{"compound": "tetragonal Mn3IrP", "space_group": "#115", "method": "hybrid DFT (HSE06)", "maximum site-projected spin moment [μ_B]": 4.100}
{"compound": "monoclinic K2Cr2MnO7", "space_group": "#4", "method": "DFT (r2SCAN)", "maximum site-projected spin moment [μ_B]": 4.370}
{"compound": "tetragonal Ba2MnMoO6", "space_group": "#139", "method": "hybrid DFT (HSE06)", "remark": "not the ground state", "maximum site-projected spin moment [μ_B]": 4.197, "measured": "Ba2MnMoO6 (Fm-3m): ordered moment 3.87 μB (for Mn, 1.5 K, neutron powder diffraction)"}
{"compound": "tetragonal CeCu2Ge2", "space_group": "#139", "system": "+2.25% biaxial strain in the (001) plane", "method": "DFT (PBE)", "maximum site-projected spin moment [μ_B]": 0.589, "total energy per atom referenced to zero strain [meV/atom]": 7.551, "mean in-plane normal stress in the tension-positive convention [GPa]": 2.909, "measured": "unstrained CeCu2Ge2 (I4/mmm): ordered moment 1.05 μB (for Ce, in an incommensurate, amplitude-modulated structure, at 1.6 K, by neutron diffraction)"}
{"compound": "BaMnSb2", "space_group": "I4/mmm", "system": "at 0.5 GPa", "method": "DFT (LDA)", "maximum site-projected spin moment [μ_B]": 3.938, "measured": "BaMnSb2 (I4/mmm): ordered moment 3.95 μB (for Mn, at 4 K, by neutron diffraction, on a single crystal)"}
{"compound": "hexagonal Co2IrNiAs2", "space_group": "#189", "system": "-2% biaxial strain in the (0001) plane", "method": "DFT (PBE)", "maximum site-projected spin moment [μ_B]": 0.574, "total energy per atom referenced to zero strain [meV/atom]": 4.130, "mean in-plane normal stress in the tension-positive convention [GPa]": -2.164}
{"compound": "hexagonal Na8MnO6", "space_group": "#185", "method": "PBE+U", "maximum site-projected spin moment [μ_B]": 2.960}
{"compound": "LiPbV2F9", "space_group": "C2/c", "method": "DFT (r2SCAN)", "maximum site-projected spin moment [μ_B]": 1.860}
{"compound": "orthorhombic PbMnCl6", "space_group": "#51", "method": "DFT (r2SCAN)", "maximum site-projected spin moment [μ_B]": 3.861}
{"compound": "FeAsO3", "space_group": "R3m", "method": "revPBE", "remark": "not the ground state", "maximum site-projected spin moment [μ_B]": 3.879}
{"compound": "orthorhombic NbMoO5", "space_group": "#38", "method": "DFT (PBEsol)", "remark": "doubtful", "maximum site-projected spin moment [μ_B]": 0.492}
{"compound": "Na2NiTiO4", "space_group": "P2/m", "system": "+1.5% biaxial strain in the (100) plane, other dimensions held", "method": "hybrid DFT (HSE06)", "maximum site-projected spin moment [μ_B]": 1.699}
{"compound": "Na6CuCrF12", "space_group": "R-3", "method": "PBE+U", "maximum site-projected spin moment [μ_B]": 2.910}
{"compound": "orthorhombic GdMnCu4Pb", "space_group": "#62", "method": "PBE+U", "maximum site-projected spin moment [μ_B]": 6.970}
{"compound": "V3Fe3C4", "space_group": "Amm2", "method": "DFT (PBE)", "maximum site-projected spin moment [μ_B]": 1.350}
{"compound": "VSeTe", "system": "sheet", "method": "DFT (PBE)", "maximum site-projected spin moment [μ_B]": 1.011}
{"compound": "orthorhombic CsAgVF6", "space_group": "#74", "method": "PBE+U", "maximum site-projected spin moment [μ_B]": 1.170}
{"compound": "tetragonal BaCo2Bi2O", "space_group": "#123", "method": "HSEsol", "maximum site-projected spin moment [μ_B]": 2.161}
{"compound": "Sr2FeBiO6", "space_group": "Fm-3m", "method": "LAK", "remark": "not the ground state", "maximum site-projected spin moment [μ_B]": 4.130}
{"compound": "tetragonal YMn4Ga8", "space_group": "#139", "method": "DFT (PBE)", "maximum site-projected spin moment [μ_B]": 2.290}
{"compound": "cubic Ni7Au6Ge2", "space_group": "#227", "method": "DFT (PBE)", "maximum site-projected spin moment [μ_B]": 0.000}
{"compound": "clinopyroxene NaCrGe2O6", "method": "PBE+U", "maximum site-projected spin moment [μ_B]": 2.930}
{"compound": "Na2FeS2O8", "space_group": "C2/c", "method": "DFT (r2SCAN)", "maximum site-projected spin moment [μ_B]": 3.690}
{"compound": "trigonal NaCdCoF6", "space_group": "#150", "method": "DFT (r2SCAN)", "maximum site-projected spin moment [μ_B]": 3.230}
{"compound": "orthorhombic Lu5Cr19C6", "space_group": "#65", "method": "DFT (PBE)", "maximum site-projected spin moment [μ_B]": 1.340}
{"compound": "CrSiTe3", "space_group": "R-3", "method": "TASK", "maximum site-projected spin moment [μ_B]": 3.305, "measured": "ordered moment 2.86 μB (layered rhombohedral, single crystal, for Cr, 2 K, dc magnetization)"}
{"compound": "orthorhombic Na2MnFeO3", "space_group": "#19", "method": "PBE+U", "maximum site-projected spin moment [μ_B]": 4.510}
{"compound": "MgMnSc4Se8", "space_group": "F-43m", "method": "DFT (PBE)", "maximum site-projected spin moment [μ_B]": 4.326}
{"compound": "MnTe", "space_group": "P63/mmc", "system": "+1% uniaxial strain along [11-20]", "method": "HSEsol", "remark": "not the ground state", "maximum site-projected spin moment [μ_B]": 4.268, "measured": "MnTe (P63/mmc): ordered moment 4.62 μB (for Mn, at 2 K, by neutron diffraction, on a single crystal)"}
{"compound": "chromium sulfide bromide", "system": "2D sheet, +1.2% uniaxial strain in its plane, at right angles to a shortest lattice vector", "method": "WC", "maximum site-projected spin moment [μ_B]": 3.255}
{"compound": "orthorhombic CuNi5F12", "space_group": "#65", "method": "PBE+U", "maximum site-projected spin moment [μ_B]": 1.840}
{"compound": "tetragonal Eu2Ni2Sn", "space_group": "#127", "method": "PBE+U", "maximum site-projected spin moment [μ_B]": 6.750}